Computed values

InGa4P4Sb (space group No. 44) by DFT-HSE06 -> cell parameter a 3.992 angstrom, lattice constant b 20.23 angstrom, cell parameter along the c axis 5.653 angstrom, mass density 4.650 g/cm³, ⟨d_NN⟩ 2.414 angstrom, distance from antimony to the closest atom in its first coordination shell 2.623 angstrom
ZrNb5C4 (space group No. 156) by DFT-r2SCAN -> formation energy from the elements -0.53 eV per atom
MgBi2O4 (space group No. 12), lattice fixed to that of CdBi2O4 by r2SCAN+rVV10 (remark: doubtful) -> hole conductivity effective mass (directional harmonic mean) 1.008 m0
TiMoMn4 (space group No. 216) by MACE-MPA-0 (machine-learned potential) -> volume 12.6 A^3/atom
InGaSSe (space group No. 160), -1.6% (0001) biaxial strain by evGW@r2SCAN -> theoretical minimum vertical band gap 2.268 eV
AgLiCdSiS4 (space group No. 82) by BLYP -> hole conductivity effective mass (directional harmonic mean) 1.211 m0
C14H12F4Br2N2 (space group No. 14) by DFT (LDA) -> formation energy from the elements -0.38 eV per atom
C10H14O4Pt (space group No. 2) by HISS (remark: doubtful) -> CBM effective mass 2.61 m0
Sn4S3Te (space group No. 12) by PET-OMat-S (machine-learned potential) -> Voigt–Reuss–Hill shear modulus 20.28 GPa, E_Hill 53.63 GPa, Poisson's ratio (Voigt–Reuss–Hill average) 0.322, polycrystalline longitudinal elastic wave velocity v_l 3.780 km/s, v_t (polycrystal) 1.936 km/s, elastic-constant Debye temperature T_D 215.8 K
Ni2SSe2 (space group No. 166), under 1.5 GPa by DFT (LDA) -> DOS within ~0.2 eV of E_F 0.632 states/eV per atom
Mn2Fe3Tl4 (space group P-3m1), at 12 GPa by DFT-HSE06 -> DOS within ~0.2 eV of E_F 0.301 states/eV per atom, spin polarisation of the electronic states near the Fermi level -20.72 %, max. atomic spin moment m_s 4.086 μ_B
Mn3S2Te (space group No. 186), lattice fixed to that of Mg3S2Te by DFT-r2SCAN -> max. atomic spin moment m_s 4.512 μ_B
BaAl2ZrO6 (space group P4/mmm), at 10 GPa by HSE06@PBE -> theoretical electronic band gap 3.62 eV
VW3O8 (space group No. 71) by DFT (LDA) -> magnetization M 0.05 μ_B/atom
C17H15NO4 (space group No. 1), -1% (001) biaxial strain by rVV10 -> cell parameter a 6.066 angstrom, lattice constant b 7.499 angstrom, cell parameter along the c axis 7.975 angstrom, mass density 1.450 g/cm³, ⟨d_NN⟩ 1.131 angstrom, distance from carbon to the closest atom in its first coordination shell 1.087 angstrom; vs expt.: C17H15NO4 (P1): a = 6.472, b = 7.728, c = 7.996 Å (single crystal, 293.15 K, single-crystal X-ray diffraction, on the paper's own axes)
C6H2F4O2 (space group No. 14) by DD-RSH-CAM -> theoretical minimum vertical band gap 6.720 eV
Pd6NiIn2 (space group No. 12) by DFT-PBEsol -> volume 15.2 A^3/atom
PtCu6In (space group P-6m2), at 10 GPa by DFT-PBEsol -> volume 12.2 A^3/atom
Ti2V2C3 (space group No. 166) by DFT-PBEsol (remark: doubtful: the cell is unstable against strain in DFT) -> second-order elastic constant C11 383.1 GPa, second-order elastic constant C12 97.21 GPa, second-order elastic constant C13 136.4 GPa, second-order elastic constant C33 347.3 GPa, second-order elastic constant C44 -19.97 GPa
CdHg2ZnTe4 (space group I-4), +1.6% biaxial strain in the (001) plane by CAM-B3LYP -> theoretical minimum vertical band gap 2.830 eV
MgLa2CrO6 (space group R-3), -0.8% biaxial strain in the (0001) plane by DFT-r2SCAN -> cell parameter a 5.485 angstrom, cell parameter along the c axis 13.37 angstrom, mass density 6.438 g/cm³, ⟨d_NN⟩ 2.021 angstrom, distance from oxygen to the closest atom in its first coordination shell 1.909 angstrom, distance from oxygen to the furthest atom in its first coordination sphere 2.018 angstrom
orthorhombic PdSi by rSCAN -> DOS within ~0.2 eV of E_F 0.233 states/eV per atom
Ba2N (space group No. 166) by HSE06+D3(BJ) -> DOS within ~0.2 eV of E_F 0.448 states/eV per atom, mean Fermi velocity ⟨v_F⟩ 3.581 10⁵ m/s
Ba2HgSe2F2 (space group No. 115) by DFT-r2SCAN -> elastic-constant Debye temperature T_D 219.8 K
YZrNO2 (space group No. 24), under 4 GPa by DD-PBE0 -> theoretical electronic band gap 3.51 eV
Tl2PdF3Br (space group No. 38) by B1WC -> theoretical electronic band gap 2.46 eV
HfPd2Te3Se3 (space group P3m1) by DFT-r2SCAN -> mass density 7.221 g/cm³, ⟨d_NN⟩ 2.650 angstrom, cell parameter a 3.886 angstrom, cell parameter along the c axis 17.78 angstrom, ⟨d⟩ from the Hf site to its 6 NNs 2.781 angstrom
BiVCl6 (space group No. 148), uniaxial strain ∥ [0001]: -1% by SevenNet-0 (machine-learned potential) -> E_strain 0.239 meV per atom, axial stress under uniaxial loading (tensile positive) -0.286 GPa
KLiTeBr4Cl2 (space group No. 5) by vdW-DF-cx -> CBM effective mass 1.08 m0
Hg3SSe2 (space group P3m1), on the lattice of Cd3SSe2 by HSE12 -> theoretical minimum vertical band gap 0.177 eV
B2ClBr5 (space group No. 6), under 2 GPa by DSH -> theoretical electronic band gap 6.27 eV
Zr5Ru4In (space group No. 123) by r2SCAN+SOC -> volume 18.3 A^3/atom